BeSSeTeZn2 (Cm, #8) / PBEsol / ε_s: 10
Ag4Pd4Pt (I4/mmm, #139) / PBEsol+DMFT / largest screened d-shell local moment in the paramagnetic phase: 0.037 Bohr magnetons / max. instantaneous d moment: 0.645 Bohr magnetons / quasiparticle mass enhancement factor m*/m_b: 1.044
Heusler Fe2SiV, at a pressure of 7.5 GPa / r2SCAN+rVV10 / density of states N(E) averaged over approximately E_F ± 0.2 eV: 0.788 states/eV per atom / Fermi velocity averaged over the Fermi surface: 1.678 10⁵ m/s / spin polarisation in the vicinity of the Fermi level: 88.47 % / largest single-site spin moment (m_max): 0.628 Bohr magnetons
ReS3SeTi (P3m1, #156) / r2SCAN (remark: doubtful: it includes the strain energy of another functional's geometry) / heat of formation: -0.8 eV per atom
CaLi2Se4Si (I-4, #82) / PBEsol (remark: doubtful) / reciprocal of the direction-averaged inverse hole effective mass: 1.959 mₑ
NiAs-type niobium(II) sulfide, +2% strain applied along the [1-100] axis / HISS (remark: without LO-TO splitting) / highest optical phonon frequency at Γ: 395 cm⁻¹
LaNbSe4 (C2/c, #15) / PBEsol (remark: without LO-TO splitting) / highest optical phonon frequency at Γ: 269 cm⁻¹
AsBi3Se6 (R3m, #160), under biaxial strain of -1% in the (0001) plane / HISS / computed bandgap: 0.7 eV
Ni3Ta (Fmmm, #69) / PET-OMAD-S (machine-learned potential) / volume: 12 Å3/atom [experimental value: Ni3Ta (Pmmn): volume 12.22 Å³/atom (diffraction)]
ordered Al2CS0.5Se0.5 (I-4, #82) / r2SCAN / Debye characteristic temperature from elastic data: 624.5 K
Al2Fe3Hf (Cmmm, #65) / optB86b-vdW+SOC / magnetic moment: 0.2 Bohr magnetons per atom
ordered Sc0.5Ga0.5N (Pmc21, #26), in the ScAlN2 lattice / PBEsol / ⟨d_NN⟩: 1.955 Å